HSE03 gives In2PAs (P3m1) a calculated minimum direct energy gap of 0.833 eV.

LDA predicts that Al2S3 (R-3c) has a calculated minimum direct energy gap of 2.656 eV. When Al2S3 (P61) is measured, the band gap is 4.1 eV.

r2SCAN gives Cd5ZnO6 (Amm2) (remark: doubtful: the gap is so narrow that the bands may be crossed or inverted) a calculated minimum direct energy gap of 0.455 eV.

PBEsol gives CuInGeS4 (I-4) a calculated minimum direct energy gap of 1.054 eV.

PBEsol gives CdSn2ZnO4 (I4mm) a calculated minimum direct energy gap of 0.794 eV.

HSE06@PBE gives CdZnSSe (P3m1) a calculated minimum direct energy gap of 1.829 eV. Experiment gives Cd0.5Zn0.5S0.5Se0.5 (wurtzite, P63mc) a band gap of 2.43 eV (film, 300 K, optical transmission).

HSE06@PBE gives rhombohedral perovskite LaAlO3 (+2.4% uniaxial strain parallel to [1-100]) a calculated minimum direct energy gap of 5.359 eV. Experiment gives unstrained LaAlO3 (perovskite, R-3c) a band gap of 5.6 eV.

r2SCAN predicts that GeSiO4 (P321) (+1% biaxial strain in the (0001) plane) has a calculated minimum direct energy gap of 4.577 eV.